cubic NiCuTe (F-43m) was studied in HISS+SOC, where its calculated band gap equals 0.00 eV.

Ga4As2BiP (I-4) was studied in HSE06 hybrid DFT, where its calculated band gap equals 0.68 eV.

Within r2SCAN-L, monoclinic SrC2 (C2/m) (on the lattice of CaC2) is found to have a calculated band gap of 2.04 eV.

Within GGA-PBEsol, Hf2PtS4Se2 (C2/m) is found to have a calculated band gap of 0.55 eV.

Within optB88-vdW, HfZrO4 (Pc) (+1% biaxial strain in the (001) plane) is found to have a calculated band gap of 3.88 eV.

2H-InAs was studied in HSE06 hybrid DFT, where its calculated band gap equals 0.42 eV. Experiment gives InAs (wurtzite, P63mc) a band gap of 0.48 eV (nanostructure, 10 K, polarized photocurrent spectroscopy).

Within r2SCAN+SOC, tetragonal CaAu2As2 (I4/mmm) is found to have a calculated band gap of 0.00 eV.

Within OFR2, cubic MgSc2Al (Fm-3m) (on the lattice of MgY2Al) is found to have a calculated band gap of 0.00 eV.

Within HSE06 hybrid DFT, Sc2RuIn (P4/mmm) (at 4.5 GPa) is found to have a calculated band gap of 0.00 eV.

tetragonal Sc2ZrNbGe2 (P-4m2) was studied in LAK, where its calculated band gap equals 0.00 eV.

orthorhombic Sr2SnO4 (Cmce) was studied in DD-RSH-CAM, where its calculated band gap equals 6.27 eV. Experimentally, Sr2SnO4 (Cmce) has an optical gap of 4.6 eV (roughly, at an unstated temperature, by optical absorption).

Within GGA-PBEsol, trigonal Mg3Hg3S4Se2 (P3m1) (on the lattice of Cd3Hg3S4Se2) is found to have a calculated band gap of 0.00 eV.

Within evGW0@r2SCAN, tetragonal RbKTe (P4/nmm) is found to have a calculated band gap of 3.67 eV.

Hf4AuSiC2 (P-6m2) was studied in r2SCAN+SOC, where its calculated band gap equals 0.00 eV.

Within HSE06 hybrid DFT, hexagonal Ti4C2SbP (P-6m2) is found to have a calculated band gap of 0.00 eV.

rhombohedral BePb4SSe4 (R3m) was studied in r2SCAN meta-GGA, where its calculated band gap equals 0.87 eV.

Cr2O3 (R-3c) was studied in HSE06 hybrid DFT (remark: not the ground state), where its calculated band gap equals 4.14 eV. In the lab, it shows a band gap of 3.5 eV (eskolaite).

gamma-GaSe (R3m) was studied in GW (G0W0 from r2SCAN), where its calculated band gap equals 2.26 eV. In the lab, GaSe (R3m) shows a band gap of 2.0 eV.

Within HSE06 hybrid DFT, orthorhombic ordered Mg0.25Hg0.25Zn0.5O (Pmm2) is found to have a calculated band gap of 1.49 eV.

Within GGA-PBEsol, trigonal InGa2Al3Sb6 (P3m1) is found to have a calculated band gap of 0.00 eV.

Within r2SCAN meta-GGA, trigonal MgLaNi2P2 (P-3m1) (-0.5% biaxial strain in the (11-20) plane) is found to have a calculated band gap of 0.00 eV.

Within PBEsol+SOC, hexagonal MgCN2 (P63/mmc) is found to have a calculated band gap of 3.61 eV.

Within HSEsol, CaRhNiSi2 (I-4m2) (-1.2% uniaxial strain along [110]) is found to have a calculated band gap of 0.00 eV.

Within PBEsol0, rhombohedral ordered In0.8Al0.2P0.2As0.8 (R3m) (-3% uniaxial strain along [11-20], other dimensions held) is found to have a calculated band gap of 1.59 eV.

Within HSE06 hybrid DFT, monoclinic Gd3KNa2S6 (C2/m) is found to have a calculated band gap of 3.18 eV.

2H-WSe2 (P63/mmc) (+3% shear strain between [11-20] and [0001]) was studied in GW (G0W0 from PBE), where its calculated band gap equals 1.52 eV. Measurements on unstrained WSe2 (P63/mmc) find a band gap of 1.2 eV (indirect).

orthorhombic MgZn2SeTe2 (Imm2) was studied in HSE06 hybrid DFT, where its calculated band gap equals 2.52 eV.

Hf2SnSiO8 (Cmm2) (on the lattice of Hf2SnTiO8) was studied in revPBE0, where its calculated band gap equals 4.93 eV.

Within HSE06 hybrid DFT, cubic Co2FePb (Fm-3m) is found to have a calculated band gap of 0.00 eV.

Within LAK, RuCuSn (P4/nmm) is found to have a calculated band gap of 0.00 eV.

Within r2SCAN+SOC, tetragonal MgZrRh (P4/nmm) is found to have a calculated band gap of 0.00 eV.

Within HSE06 hybrid DFT, Hf3BC3 (P4/mmm) is found to have a calculated band gap of 0.00 eV.